Simulation summary

Within RPBE, alpha′-NaV$_{2}$O$_{5}$ is found to have an optical dielectric constant of 6.30. Measurements on it find an electronic permittivity of 4.9 (single crystal, along a, 300 K, oscillator fit to infrared reflectivity). livingstonite (HgSb$_{4}$S$_{8}$) (r2SCAN-D4 optimized structure) was studied in r2SCAN, where its optical dielectric constant equals 9.90. As measured, HgSb4S8 (C2/c) has an electronic permittivity of 7 (livingstonite, 295 K). Within PBE+D3, Ca2Mg5Si8O22(OH)2 (space group C2/m) is found to have an optical dielectric constant of 2.77. BaNd$_{2}$CuO$_{5}$ (space group P4/mbm, tetragonal) was studied in revPBE+D3, where its optical dielectric constant equals 5.51. CaWO$_{4}$ (space group I4$_{1}$/a, tetragonal) (r2SCAN-optimized structure) was studied in r2SCAN with independent particles and r2SCAN's gap, where its optical dielectric constant equals 4.26. In experiments on it, the electronic permittivity is 3.75 (scheelite, along c). rock salt KCl (space group Fm$\bar{3}$m, cubic) (structure relaxed with r2SCAN+rVV10) was studied in r2SCAN+rVV10 with independent particles and r2SCAN+rVV10's gap, where its optical dielectric constant equals 2.48. As measured, KCl (Fm-3m) has an electronic permittivity of 2.17. Within BLYP, CoTa$_{2}$O$_{6}$ (space group P4$_{2}$/mnm, tetragonal) is found to have an optical dielectric constant of 6.55. Ruddlesden-Popper Sr$_{2}$TiO$_{4}$ (space group I4/mmm, tetragonal) was studied in RPBE, where its optical dielectric constant equals 4.93. As measured, it has an electronic permittivity of 4.5 (powder, infrared reflectivity fit). Within r2SCAN+D3, beta-CdP$_{2}$ (space group P4$_{3}$2$_{1}$2, tetragonal) is found to have an optical dielectric constant of 8.92. As measured, CdP2 (tetragonal) has an electronic permittivity of 8.1 (single crystal, in the basal plane, 300 K, infrared reflectivity oscillator fit). Within BLYP, green phase BaTm$_{2}$CuO$_{5}$ is found to have an optical dielectric constant of 6.21. cubic Sc$_{2}$O$_{3}$ (space group Ia$\bar{3}$, cubic) (r2SCAN-D4 optimized structure) was studied in r2SCAN, where its optical dielectric constant equals 4.26. As measured, it has an electronic permittivity of 4 (from n squared). Within revPBE, perovskite RbCoF$_{3}$ is found to have an optical dielectric constant of 2.93. In experiments on RbCoF3 (Pm-3m), the electronic permittivity is 2.18 (infrared reflectivity fit).